| crystal | space group | system | expt. | functional | remark | result |
|---|---|---|---|---|---|---|
| Ti6Ga2N | P-3m1, No. 164 | - | - | HSE12s | - | density of states within about 0.2 eV of the Fermi energy 0.754 states/eV per atom |
| OsPt2 | P-3m1, No. 164 | - | - | hybrid DFT (HSE06) | - | density of states within about 0.2 eV of the Fermi energy 0.832 states/eV per atom; average vF 5.645 10⁵ m/s |
| CrB-type scandium monosilicide | - | at 7.5 GPa | - | DFT (LDA) | - | density of states within about 0.2 eV of the Fermi energy 0.500 states/eV per atom; average vF 4.395 10⁵ m/s |
| LaInTe | P4/nmm | - | - | hybrid DFT (HSE06) | - | density of states within about 0.2 eV of the Fermi energy 0.635 states/eV per atom |
| BaZnCu | P-6m2, No. 187 | - | - | DFT (r2SCAN) | - | density of states within about 0.2 eV of the Fermi energy 0.661 states/eV per atom; average vF 5.252 10⁵ m/s; polarization-averaged intraband plasma energy 4.831 eV; in-plane Drude plasma frequency 5.187 eV; ħω_p,c 4.027 eV; bulk resistivity × MFP, directional mean 14.13 10⁻¹⁶ Ω m² |
| TiSn2Se6 | C2/m, No. 12 | -3% biaxial strain in the (001) plane, other dimensions held | - | optB88-vdW | - | density of states within about 0.2 eV of the Fermi energy 0.341 states/eV per atom; ΔE vs. the undeformed cell 14.63 meV/atom; mean biaxial stress (tension positive) -3.295 GPa |
| Ti3Ni | P4/mmm, No. 123 | - | - | OFR2 | - | density of states within about 0.2 eV of the Fermi energy 1.121 states/eV per atom; average vF 2.285 10⁵ m/s |
| MoMn3Ge2C2 | P3m1, No. 156 | - | - | hybrid DFT (HSE06) | doubtful: the cell isn't fully relaxed | density of states within about 0.2 eV of the Fermi energy 0.334 states/eV per atom; spin polarization around the Fermi energy 3.29 %; largest atomic spin magnetic moment 3.679 μ_B |
| TiPtAl | P63/mmc, No. 194 | -1.2% uniaxial strain along [11-20] | - | DFT (r2SCAN) | - | density of states within about 0.2 eV of the Fermi energy 0.627 states/eV per atom; ΔE vs. the undeformed cell 1.478 meV/atom; uniaxial stress (tension positive) -2.749 GPa |
| PdCuGa4 | P4/mmm, No. 123 | - | - | DFT (PBEsol) | doubtful: two programs disagree under PBEsol | density of states within about 0.2 eV of the Fermi energy 0.313 states/eV per atom; polarization-averaged intraband plasma energy 7.747 eV; in-plane Drude plasma frequency 7.912 eV; ħω_p,c 7.404 eV; bulk resistivity × MFP, directional mean 9.013 10⁻¹⁶ Ω m²; ρ0λ within the basal plane 8.688 10⁻¹⁶ Ω m² |
| Y2Ru2Ga | Immm, No. 71 | - | - | DFT (PBEsol) | - | density of states within about 0.2 eV of the Fermi energy 0.791 states/eV per atom; VRH shear modulus G 36.83 GPa; E_VRH 100.2 GPa; polycrystalline Poisson's ratio ν (Hill average) 0.360; longitudinal sound velocity vl (polycrystalline) 4.688 km/s; polycrystalline transverse sound velocity 2.190 km/s |
| NbSnS2Se2 | P-3m1, No. 164 | +2.4% biaxial strain in the (0001) plane, other dimensions held | - | SG4 | - | density of states within about 0.2 eV of the Fermi energy 0.418 states/eV per atom |
| Y3Ga | P4/mmm | - | - | MS2 | - | density of states within about 0.2 eV of the Fermi energy 1.081 states/eV per atom; average vF 2.464 10⁵ m/s |
| C49 TiSi2 | Cmcm | - | - | rMS-RPBEl | - | density of states within about 0.2 eV of the Fermi energy 0.257 states/eV per atom |
| Ga4NP2Sb | R3m | - | - | DFT (PBEsol) | - | density of states within about 0.2 eV of the Fermi energy 0.161 states/eV per atom |
| BaRuNiAs2 | I-4m2, No. 119 | - | - | DFT (r2SCAN) | - | density of states within about 0.2 eV of the Fermi energy 0.794 states/eV per atom |
| YGa3 | Pm-3m | - | - | WC | - | density of states within about 0.2 eV of the Fermi energy 0.402 states/eV per atom; average vF 7.653 10⁵ m/s |
| BaAuZnIn | R3m, No. 160 | - | - | HSE12s | - | density of states within about 0.2 eV of the Fermi energy 0.693 states/eV per atom; average vF 4.197 10⁵ m/s |
| MoO2I2 | C2/c, No. 15 | at 4 GPa | - | HSEsol+SOC | - | density of states within about 0.2 eV of the Fermi energy 0.099 states/eV per atom |
| BaRh2P2 | I4/mmm, No. 139 | - | - | LDA (VWN) | - | density of states within about 0.2 eV of the Fermi energy 0.693 states/eV per atom |
| EuAg5 | F-43m, No. 216 | - | - | DFT (PBEsol) | doubtful | density of states within about 0.2 eV of the Fermi energy 1.051 states/eV per atom |
| hexagonal MnCoGe | - | - | ordered moment 2.4 μB (hexagonal Ni2In-type, for Mn, NMR) | DFT (PBEsol) | - | density of states within about 0.2 eV of the Fermi energy 0.756 states/eV per atom; spin polarization around the Fermi energy -7.29 %; largest atomic spin magnetic moment 2.456 μ_B |
| FeNi4 | I4/m, No. 87 | - | - | TM | - | density of states within about 0.2 eV of the Fermi energy 1.176 states/eV per atom; spin polarization around the Fermi energy -73.20 %; largest atomic spin magnetic moment 2.800 μ_B |
| YZrSnC | P-6m2 | - | - | DFT (PBEsol) | - | density of states within about 0.2 eV of the Fermi energy 0.297 states/eV per atom; VRH shear modulus G 70.71 GPa; E_VRH 174.8 GPa; second-order elastic constant C11 208.5 GPa; second-order elastic constant C12 61.86 GPa; second-order elastic constant C13 61.34 GPa |